Nb4Ni2FeAs8 (space group P-4m2) was studied in PBE, where its cell volume per atom equals 16.3 Å³/atom.
Within MACE-MPA-0 (machine-learned potential), ordered GeS0.5Se0.5 (space group R-3m) (2 GPa) is found to have a cell volume per atom of 20.8 Å³/atom.
Within vdW-DF, simple cubic antimony is found to have a cell volume per atom of 32.6 Å³/atom. In the lab, Sb (Pm-3m) shows a volume of 31.55 Å³/atom (diffraction).
Within PBEsol, NiPdPt2Si4 (space group Pm) is found to have a cell volume per atom of 14.1 Å³/atom.